- 1T-TiSe2, at 3 GPa: PBE+D3(BJ) volume per atom 19.4 Å³ per atom; vs experiment: TiSe2 (P-3m1) at ambient pressure: volume 21.80 Å³/atom (diffraction)
- MgSn3O4 (space group P4mm): rev-vdW-DF2 cell parameter a 3.870 Å, lattice parameter c 9.576 Å, ρ_calc 5.147 g/cc, mean nearest-neighbour distance 2.147 Å
- CsKF2 (space group R-3m): SevenNet-0 (machine-learned potential) ΔHf -2.65 eV/atom
- trirutile MgSb2O6, -1.5% biaxial strain in the (001) plane: PBE cell parameter a 4.657 Å, lattice parameter c 9.466 Å, ρ_calc 5.887 g/cc, mean nearest-neighbour distance 2.007 Å, minimum distance from Sb to its nearest neighbors 1.998 Å, longest center-to-vertex distance in the Sb coordination polyhedron 2.020 Å; vs experiment: unstrained MgSb2O6 (bystromite, P42/mnm): a = 4.68, c = 9.21 Å (natural mineral), density 5.7 g/cm³